First-principles data

PET-OMAD-S (machine-learned potential) gives the Pb5S2Se3 (110) surface (C2/m, monoclinic) (12.3 Å thick) a surface energy of 0.4 J/m². HSE06@PBE gives the (110) surface of RbBr (Pm-3m) (22.4 Å film) an ionization potential of 6.0 eV. r2SCAN+D4 predicts that a sheet of BiSbSeTe2 (R3m, rhombohedral) (2-layer stack) (remark: doubtful) has an ionization potential of 4.9 eV. PBE predicts that rock-salt hafnium carbide (Fm-3m, cubic) (remark: doubtful) has a density of states within about 0.4 eV of the Fermi level of 0.140 states/eV per atom. PBE predicts that the TiTaSi2 (010) surface (Immm, orthorhombic) (6.8 Å thick) has a calculated band gap of 0.0 eV. LDA predicts that GaAl2PAs2 (P3m1) has a calculated band gap of 1.2 eV. PBE gives the Pd2InSb (100) surface (Pmma, orthorhombic) (7.9 Å thick) a surface energy of 0.5 J/m². LDA gives the (0001) face of gallium phosphide (GaP) (R-3m, rhombohedral) (18.9 Å thick) a surface energy of 1.7 J/m². When GaP (F-43m) is measured, the surface energy is 0.94 J/m² ((110) face, fracture energy, fracture experiments). LDA gives neutral aluminum on the cadmium site (Al_Cd) in MgSc4CdAl2 (R-3m, rhombohedral) (supercell size: 32 atoms) a density of states within about 0.4 eV of the Fermi level of 0.669 states/eV per atom. PBEsol gives a neutral vacant nitrogen site (Va_N) (site 1 of 8) in SnGe3Si2N8 (Pm, monoclinic) (supercell size: 28 atoms) a mean outward shift of the defect site's first shell of neighbours of -0.146 Å and a largest shift of a host atom of 0.475 Å. r2SCANh predicts that TaNbAs2O10 (P4mm, tetragonal) (remark: doubtful: it includes the strain energy of another functional's geometry) has an energy of mixing from NbAsO5 and TaAsO5 in the P4/nmm structure of 0.277 meV/atom. r²SCAN predicts that the (11-20) face of antimony arsenide (SbAs) (R3m, rhombohedral) (14.2 Å thick) (remark: doubtful: the gap is so narrow that the bands may be crossed or inverted) has a calculated smallest direct gap of 0.314 eV. HSE06 predicts that Ti2CO2 (I-4m2, tetragonal) has a calculated smallest direct gap of 1.865 eV. PBEsol gives diamond cubic Si (Fd-3m) a calculated band gap of 0.5 eV. Experimentally, it has a band gap of 1.12 eV (diamond structure). optB88-vdW gives the (110) face of niobium arsenide (NbAs) (I41md, tetragonal) (8.5 Å thick) (remark: doubtful: it includes the strain energy of another functional's geometry) a surface energy of 1.9 J/m². PBE gives a neutral Li vacancy (4-fold site) in LiH2N (C2) (32-atom cell) a mean outward shift of the defect site's first shell of neighbours of 0.138 Å and a largest shift of a host atom of 0.483 Å. SevenNet-l3i5 (machine-learned potential) gives LaLuAl2O6 (I-42m, tetragonal) a volume of 11 Å³ per atom. PW91 predicts that pyrite palladium diselenide has a density of states within about 0.4 eV of the Fermi level of 0.556 states/eV per atom. r²SCAN predicts that the neutral nitrogen self-interstitial (N_i) in phenacite-type germanium nitride (supercell size: 42 atoms) has a net spin moment of the cell of 1 μB and a largest spin moment on one atom of 0.444 μB. PBEsol gives the In2AlNP2 (11-20) surface (P3m1, trigonal) (3.8 Å thick) an electron affinity of 3.8 eV. HSE06@PBE gives the (10-10) face of lithium hexafluorohafnate (Li2HfF6) (P-31m, trigonal) (8.6 Å thick) an electron affinity of 0.9 eV. WC gives Bi substituting for Te (site 2 of 3) in Pd5NiTe6 (P-3m1) (16.7% Bi) a density of states within about 0.4 eV of the Fermi level of 0.555 states/eV per atom. HSE06 gives Sb2SeTe2 (R3m, rhombohedral) a calculated band gap of 0.6 eV. When Sb2SeTe2 (alloy, R-3m) is measured, the band gap is 0.24 eV (300 K, infrared transmission). PBE predicts that a (100) film of nickel monosilicide (NiSi) (thickness ~8 Å, Ge replacing the outermost Si atoms) has a mean distance to the nearest neighbour of 2.324 Å, a height between the outermost atoms of 7.319 Å and a distance from a replaced site to the nearest atom of the rest of the film of 2.434 Å.